| Formula | Space group | System | Functional | Volume per atom [Å3/atom] | expt. |
|---|---|---|---|---|---|
| TaW5Mo2 | Pm | -1% biaxial strain in the (010) plane | PBEsol | 15.6 | - |
| ordered Sr₀.₅Ca₀.₅NbO₃ | P4/mmm | - | LDA | 12.5 | - |
| NaLiAg2In4S8 | C2 | +3% biaxial strain in the (001) plane | CHGNet 0.3.0+D3(BJ) (machine-learned potential) | 24.1 | - |
| Y3InN4 | Cmmm | - | MACE-MPA-0+D3(BJ) (machine-learned potential) | 14.0 | - |
| VLa₃O₇ | Cmcm | - | PBE+U | 14.4 | - |
| TaLi₂AsO₆ | P4/m | - | PBE | 10.6 | - |
| ordered MgSn₀.₅Ge₀.₅O₃ | R3 | - | PBE | 10.9 | - |
| Co₆WTa | P4/mmm | -1.2% [110] uniaxial strain | EAM (force field) | 12.3 | - |
| ordered ScSbS₁.₅Se₁.₅ | R3m | pressurized to 1 GPa | PBE+D3(BJ) | 22.9 | - |
| ordered PtCoGe₀.₅Si₁.₅ | Pm | - | SevenNet-0 (machine-learned potential) | 13.9 | - |
| SnSi4C5 | R3m | - | PBEsol | 11.4 | - |
| InB2N3 | Amm2 | - | rev-vdW-DF2 | 10.8 | - |
| PtIrMoW | Pmm2 | +1% [001] uniaxial strain | r2SCAN | 15.1 | - |
| VTaTi₂ZrN₅ | Imm2 | -1.5% [001] uniaxial strain | PBE | 10.2 | - |
| CuTh₂ | I4/mcm | - | r2SCAN | 25.5 | volume = 26.00 Å³/atom (diffraction) |
| WNbS₄ | P-6m2 | - | optB88-vdW | 19.2 | - |
| ZnSbBiSe | P4/nmm | pressurized to 3 GPa | r2SCAN | 24.4 | - |
| Sn₂Au₂CuAg | Immm | -0.75% [001] uniaxial strain | PBE+D3(BJ) | 19.2 | - |
| InGaAs2 | P3m1 | - | PW91 | 26.7 | - |
| galena (PbS) | Fm-3m | - | PET-OMat-S (machine-learned potential) | 27.0 | volume = 26.06 Å³/atom (250 K, diffraction) |
| Fe₄TmB | P6/mmm | - | PBE | 12.8 | - |
| wurtzite indium arsenide | P6₃mc | - | LDA | 27.6 | InAs (F-43m): volume = 27.79 Å³/atom (diffraction) |
| Al₃Pt | R-3m | - | PET-OMat-S (machine-learned potential) | 16.0 | - |
| YScMgO₄ | Aem2 | pressurized to 3 GPa | SevenNet-0 (machine-learned potential) | 12.0 | - |